Q: What does PBEsol give for Pd3Ni3Ag2AuGa6 [R3]?
A: The volume is 15 Å^3/atom.

Q: What does WC give for Ca3Y [Cmmm] (at 6 GPa)?
A: The DOS within ~0.2 eV of E_F is 1.445 states/eV per atom and the average band velocity magnitude at E_F is 1.662 10⁵ m/s.

Task: estimate the HISS result for Ni₅InCu₄Bi₂ [#8].
Answer: DOS within ~0.4 eV of E_F 0.339 states/eV per atom

Task: estimate the r2SCAN result for GaAl₄NAs₄ [#44].
Answer: crystal density 4.079 g/cc, mean NN distance 2.241 angstrom, a-axis length 3.868 angstrom, cell length b 19.39 angstrom, c lattice constant 5.333 angstrom and average N-site bond length (4 nearest neighbors) 2.060 angstrom

Q: What does B3LYP give for La₂TaNbN₄O₂ [#6]?
A: The calculated minimum direct band gap is 2.916 eV.

Q: What does PBE0-1/3 give for In₇P₄As₃ [#160]?
A: The calculated minimum direct band gap is 1.876 eV.

As measured, Al2Ge2O7 (C2/c) at ambient pressure has a volume of 11.39 Å³/atom (diffraction).
Q: What does rigid-ion Morse (force field) give for Al₂Ge₂O₇ [#12] (at p = 9 GPa)?
A: The volume is 10 Å^3/atom.

Q: What does PET-OMat-S (machine-learned potential) give for Au₅AgP [#123]?
A: The volume is 18 Å^3/atom.

Q: What does AM05 give for Pb2FeBiO6 [Fm-3m] (remark: doubtful)?
A: The volume is 13 Å^3/atom.

Task: estimate the LDA result for B2 YAs.
Answer: DOS within ~0.2 eV of E_F 0.596 states/eV per atom and average band velocity magnitude at E_F 3.645 10⁵ m/s

Task: estimate the PET-MAD-S 1.6 (machine-learned potential) result for Ca₂AgBiTe₄ [#10].
Answer: E_f -1.0 eV/atom

Task: estimate the r2SCAN result for ReAl [#221].
Answer: DOS within ~0.2 eV of E_F 1.000 states/eV per atom and average band velocity magnitude at E_F 5.857 10⁵ m/s

Task: estimate the HSE06+D3 result for CI₅NS₂ [#2].
Answer: calculated energy gap 2.5 eV

Task: estimate the r2SCAN+D3(BJ) result for IrOBr [#59].
Answer: E_f -0.4 eV/atom

Q: What does PBEsol+DMFT give for V5ReFe4 [P4/mmm]?
A: The maximum long-time d-shell magnetic moment in the paramagnetic phase is 0.699 μB, the maximum equal-time d-shell moment is 1.881 μB and the mass enhancement m*/m is 1.744.

Q: What does PBEsol give for Sc₃Ag₃Te₂Se₄ [#12]?
A: The calculated minimum direct band gap is 0.742 eV.

Q: What does PBEsol give for LaIrRhPt₃ [#74]?
A: The bulk modulus is 212 GPa.

Task: estimate the DD-r2SCANH result for InSiS₃ [#162] ([11̄00] axis strained uniaxially by +3%).
Answer: calculated minimum direct band gap 3.172 eV

Task: estimate the PBEsol result for Li₂ZnSiO₄ [#12].
Answer: electron effective mass 0.46 mₑ

Q: What does PBEsol give for HfZr₅N₅ [#12]?
A: The volume is 13 Å^3/atom.

Task: estimate the PBEsol result for Mn₂Pt₃ [#139] (remark: not the ground state).
Answer: DOS within ~0.2 eV of E_F 0.847 states/eV per atom, spin polarisation of the electronic states near the Fermi level 24.08 % and largest atomic spin magnetic moment 3.583 μB

Task: estimate the r2SCAN result for TiP-type HfAs [P63/mmc].
Answer: calculated energy gap 0.0 eV

Task: estimate the PBE+U result for SrFeVF₇ [#5].
Answer: volume 14 Å^3/atom

Experiment gives unstrained Ga2O3 (β, C2/m) a smallest direct gap of 4.9 eV (ARPES).
Task: estimate the TPSSh result for Ga2O3 [Pnma] (+2.25% uniaxial strain along [100], other dimensions held).
Answer: calculated minimum direct band gap 2.724 eV

Q: What does r2SCAN give for La₄SnSbTe₂ [#10]?
A: The bulk modulus is 53 GPa.

Q: What does HSE06+D3 give for CSe₂ [#136] (optimized under 0.5 GPa with P41212 as input)?
A: The volume is 31 Å^3/atom.

Q: What does DSH give for C₁₆H₄F₁₀N₄ [#2] (at p = 1 GPa)?
A: The calculated energy gap is 4.9 eV.

Task: estimate the rev-vdW-DF2 result for Ac4SiGeI4 [P2/m] (+2.4% biaxial strain in the (001) plane) (remark: doubtful).
Answer: directional harmonic mean hole mass ⟨1/m_h*⟩⁻¹ 0.506 mₑ

In experiments on Cu3NbS4 (P-43m), a = 5.5 Å (X-ray diffraction).
Task: estimate the PBEsol result for sulvanite Cu₃NbS₄.
Answer: crystal density 4.258 g/cc, mean NN distance 2.318 angstrom, a-axis length 5.435 angstrom and average Nb-site bond length (4 nearest neighbors) 2.306 angstrom

Q: What does r2SCAN give for MnCN₂ [#194] (remark: not the ground state)?
A: The E_f is -0.3 eV/atom.

Task: estimate the r2SCAN result for RbInHf2O6 [P4/mmm].
Answer: calculated minimum direct band gap 2.202 eV

Q: What does r2SCAN give for Pt₂CoPdNi₄Si₄ [#38] ((001) biaxial strain, ε = -1%)?
A: The a-axis length is 3.452 angstrom, the cell length b is 6.920 angstrom, the c lattice constant is 12.13 angstrom, the crystal density is 10.35 g/cc, the mean NN distance is 2.295 angstrom and the shortest center-to-vertex distance in the Pt coordination polyhedron is 2.345 angstrom.